| formula | symmetry | system | measured | functional | remark | highest zone-center phonon frequency [cm-1] |
|---|---|---|---|---|---|---|
| CaZnSi (calcium zinc silicide) | #194 | - | - | DFT-HSE06 | without LO-TO splitting | 323 |
| CaIn2O4 (calcium indium oxide) | #11 | - | - | MACE-MPA-0 (machine-learned potential) | without LO-TO splitting | 547 |
| P-Ti3AlC | - | under uniaxial strain of +2.25% in the [110] direction | - | HSEsol | without LO-TO splitting | 743 |
| Ba2CdWO6 (barium cadmium tungsten oxide) | #87 | external pressure of 2 GPa | Ba2CdWO6 (Fm-3m) at ambient pressure: highest zone-centre phonon 845 cm⁻¹ (powder, Raman) | DFT-PBEsol | without LO-TO splitting | 826 |
| LaAu5F8 | I-4m2 | on the lattice of LaAg5F8 | - | DFT-PBEsol | without LO-TO splitting | 443 |
| Sc2SnSiO7 | Cm | - | - | DFT-PBEsol | without LO-TO splitting | 1048 |
| C15 NdIr2 | - | - | - | MACE-MPA-0 (machine-learned potential) | without LO-TO splitting | 201 |
| SrPbF6 (strontium lead fluoride) | #148 | - | - | DFT-r2SCAN | without LO-TO splitting | 550 |
| α-TiPt | - | [100], [010] shear strain component = +2.25% | - | DFT-r2SCAN | without LO-TO splitting | 257 |
| Co2HfSi2 (cobalt hafnium silicide) | #139 | +0.75% (100) biaxial strain | - | CHGNet 0.3.0 (machine-learned potential) | without LO-TO splitting | 371 |
| B20 PtAl | - | +0.8% (111) biaxial strain | - | DFT-r2SCAN | without LO-TO splitting | 339 |
| In2GaAlP3Bi | #8 | - | - | MACE-MPA-0 (machine-learned potential) | without LO-TO splitting | 366 |
| YZrNb2Ge2 | P4mm | - | - | PET-MAD-S 1.6 (machine-learned potential) | without LO-TO splitting | 242 |
| Pb4CGe3 | #115 | +1.5% (001) biaxial strain | - | DFT-PBEsol | without LO-TO splitting | 359 |
| cubic BAs | #216 | external pressure of 3 GPa | BAs (zinc blende, F-43m) at ambient pressure: highest zone-centre phonon 697.7 cm⁻¹ (single crystal, Raman spectroscopy) | DFT-r2SCAN | without LO-TO splitting | 711 |
| LiScPb2O6 (lithium scandium lead oxide) | #146 | under uniaxial strain of -0.8% in the [11-20] direction | - | DFT-PBEsol | without LO-TO splitting | 572 |
| ordered ZnS0.25Se0.25Te0.5 | #121 | - | - | PET-MAD-S 1.6 (machine-learned potential) | without LO-TO splitting | 273 |
| MgC2 (magnesium carbide) | #136 | (001) biaxial strain, ε∥ = +1%, ε⊥ = 0 | - | DFT-r2SCAN | without LO-TO splitting | 1961 |
| In2SbSe | P4/mmm | - | - | DFT (LDA) | without LO-TO splitting | 171 |
| Hf4CN2 | I4/mmm | - | - | DFT-PBEsol | without LO-TO splitting | 656 |
| ZnVF6 | P312 | on the lattice of ZnNbF6 | - | DFT-r2SCAN | without LO-TO splitting | 609 |
| InGa2PBi2 | #119 | - | - | PET-OMat-S (machine-learned potential) | without LO-TO splitting | 263 |
| ordered GaP0.4As0.4Sb0.2 | #160 | in the In5P2As2Sb lattice | - | PET-MAD-S 1.6 (machine-learned potential) | without LO-TO splitting | 295 |
| Ru-Rh-Pt compound RuRh2Pt | #119 | under uniaxial strain of +0.5% in the [001] direction | - | PET-OMat-S (machine-learned potential) | without LO-TO splitting | 201 |
| AgCuAl4 | P4/mmm | on the lattice of AgCuGa4 | - | MACE-MPA-0 (machine-learned potential) | without LO-TO splitting | 263 |
| RbO3 (rubidium oxide) | #4 | - | - | HSE12 | doubtful: it relaxed to a cell whose proportions differ from the given one's by over 8%; without LO-TO splitting | 1164 |
| WC2 (tungsten carbide) | #166 | in the WB2 lattice | - | DFT-PBEsol | without LO-TO splitting | 782 |
| cubic BaZrO3 | Pm-3m | +4.5% shear strain between [110] and [001] | unstrained BaZrO3 (cubic perovskite, Pm-3m): highest zone-centre phonon 520 cm⁻¹ (ceramic, IR spectroscopy) | SG4 | without LO-TO splitting | 517 |
| TiGeO4 | #119 | -2.4% (110) biaxial strain | - | DFT-r2SCAN | without LO-TO splitting | 780 |
| Zr-Ag-In compound ZrAg2In | #99 | - | - | DFT-HSE06 | without LO-TO splitting | 174 |
| D019 Fe3Sn | #194 | +1.2% (0001) biaxial strain | - | DFT-PBEsol | without LO-TO splitting | 258 |
| Ca-Pt-Ag compound Ca6PtAg | #38 | under uniaxial strain of +2.25% in the [010] direction | - | DFT-r2SCAN | without LO-TO splitting | 198 |